DFT results

[r²SCAN] MgHf3N4 (space group I4/mmm): vF (rms) = 9.04 10⁵ m/s, Drude plasma frequency for E ∥ a = 6.74 eV, plasma frequency along the b axis = 6.74 eV, c-axis plasma frequency = 4.54 eV
[r2SCAN+rVV10] Sc4TeS2 (space group Cmcm, #63): principal plasma energy ratio ħω_p,mid/ħω_p,max = 0.71, solar absorptance of a flat surface = 45 %, visible light transmittance of a film 10 nm thick = 37 %, plasmonic quality factor −ε1/ε2 at 633 nm = 0.27, R(633 nm) = 55 %, variation of reflectance R with polarisation at 633 nm = 4 points
[DD-r2SCANH with spin-orbit coupling] In2Li2SiS6 (space group Cc, #9): calculated bandgap = 3.9 eV; vs observed: band gap 3.61 eV
[r²SCAN] PbLi3KO4 (space group P-1, #2), (110) facet: surface energy γ = 0.6 J/m2
[r2SCAN+U] CrTbGeO5 (space group Pbam, #55): bulk modulus K = 189 GPa
[r2SCAN+DMFT at 600 K with a fixed double counting, paramagnetic, with an assumed rate for phonons] Al4Fe8Er (space group I4/mmm, #139): ρ_DMFT(600 K) = 119 μΩ·cm
[r²SCAN] Pt3Mn (space group I4/mmm, #139): site magnetic moment (max.) = 4.02 μB, spontaneous magnetization = 0.00 T, magnitude of the spin polarization at the Fermi level = 0.00 %, E(lowest non-FM order) − E(FM) = -90 meV per magnetic atom; vs observed: Pt3Mn (AuCu3 type, Pm-3m): saturation magnetisation 0.8 T (80 K); Pt3Mn (phase not stated): ordered moment 3.6 μB (for Mn, 77 K, atomically ordered)
[r²SCAN] SrCd (space group Pm-3m): density ρ = 5.04 g/cm3, energy relative to competing phases = -14 meV per atom, cohesive energy = 1.77 eV/atom, DOS(EF) = 0.69 per eV per atom
[r²SCAN] NiNdGe2 (space group Cmcm, #63): bulk modulus K = 106 GPa
[r²SCAN] MnCuKSe3 (space group P21/m, #11), (10-1) facet: surface energy γ = 0.3 J/m2
[r²SCAN] AgSbTe (space group C2/m, #12), (100) facet: surface energy γ = 0.1 J/m2
[perturbation theory (r2SCAN)] ordered Cd0.5Zn0.5Te (space group I-42d, #122): optical dielectric constant (AMSET input) = 7.7
[vdW-DF-cx] CdHo4 (space group I4/mmm, #139): formation energy from the elements = -0.1 eV/atom
[r²SCAN] ordered Hg0.2Cd0.8 (space group I4/mmm, #139): principal plasma energy ratio ħω_p,mid/ħω_p,max = 1, solar absorptance of a flat surface = 18 %, visible light transmittance of a film 10 nm thick = 13 %, plasmonic quality factor −ε1/ε2 at 633 nm = 1.09, R(633 nm) = 81 %, variation of reflectance R with polarisation at 633 nm = 3 points
[r²SCAN] InGaN2 (space group I-42d), (102) surface: surface energy γ = 1.7 J/m2
[r2SCAN+U] Cr4SnS8 (space group F-43m) (remark: the magnetic order is undecided): magnetization M = 0.9 μB/atom
[HSE] VBO4 (space group I-4, #82): calculated bandgap = 4.5 eV
[r²SCAN] NaBa2O (space group Cmme): lowest principal plasma energy = 2.09 eV, principal plasma energy ratio ħω_p,mid/ħω_p,max = 0.90, solar absorptance of a flat surface = 47 %, visible light transmittance of a film 10 nm thick = 80 %, plasmonic quality factor −ε1/ε2 at 633 nm = 1.24, R(633 nm) = 59 %
[rev-vdW-DF2] ThTe2I2 (space group C2/m): density ρ = 6.23 g/cm3, energy relative to competing phases = 1 meV per atom
[rev-vdW-DF2] NaBaBO3 (space group C2/m): volume = 13 Å³/atom; vs observed: volume 13.51 Å³/atom (diffraction)
[r²SCAN] ZnCu2SiTe2S2 (space group C2, #5): lattice thermal conductivity along the a axis at room temperature from the Boltzmann transport equation with r2SCAN = 6.00 W/m-K, lattice contribution to the thermal conductivity along b at room temperature (Boltzmann transport, r2SCAN meta-GGA) = 5.89 W/m-K, lattice contribution to the c-axis thermal conductivity at room temperature from Boltzmann transport theory at the r2SCAN level = 6.03 W/m-K, mean free path above which phonons carry half of the heat at room temperature (Boltzmann transport, r²SCAN) = 118.3 nm, direction-averaged phonon thermal conductivity of the isotopically pure crystal at room temperature from the Boltzmann transport equation with r2SCAN = 6.03 W/m-K, r2SCAN BTE 4ph share of heat-carrying phonon scattering at room temperature = 11.3 %
[r2SCAN+rVV10] Ag2SbSe3 (space group Pnma, #62), (010) facet: surface energy γ = 0.5 J/m2
[r²SCAN] Pt7Co3 (space group C2/m, #12): density ρ = 17.98 g/cm3, energy relative to competing phases = 24 meV per atom, cohesive energy = 5.52 eV/atom, DOS(EF) = 0.84 per eV per atom
[r²SCAN] Cr2Ti2C3 (space group C2/m, #12): volume = 10 Å³/atom
[HSE06, on the structure from r2SCAN, of the electrons alone, at long wavelengths] Co2Ge3O8 (space group Pmn21, #31): refractive index (RI) = 1.941, birefringence = 0.100
[r²SCAN] Nb6Ta5Hf (space group Immm, #71), (101) facet: vacuum work function = 3.9 eV
[strained cells' stresses (r2SCAN)] wurtzite magnesium selenide: longitudinal modulus used as AMSET input = 73 GPa
[r²SCAN] Sc2HfO5 (space group Pnma) (remark: without LO-TO splitting): highest-frequency Γ mode without LO–TO splitting = 729 1/cm
[r2SCAN+U] Mn3Ca2O8 (space group C2/m, #12): density ρ = 4.13 g/cm3, energy relative to competing phases = -53 meV per atom
[r²SCAN] Al2SiTe (space group I-42d, #122), temperature: 600, carriers: electrons, doping: 19: ratio of the maximum n-type power factor along the best axis to the worst-axis power factor at the same carrier concentration (AMSET, 600 K) = 2.1, ZT at optimal n-type doping (T = 600 K, assumed κL) = 0.97, CBM deformation potential E_def = 2.3 eV, optical dielectric constant (AMSET input) = 9.7, static dielectric constant εs (AMSET input) = 12.0, effective polar optical phonon energy = 37 meV
[r²SCAN] SnNiHo (space group Pnma, #62): volume = 20 Å³/atom
[r²SCAN] LiCu2Si (space group Fm-3m), (210) surface: vacuum work function = 3.9 eV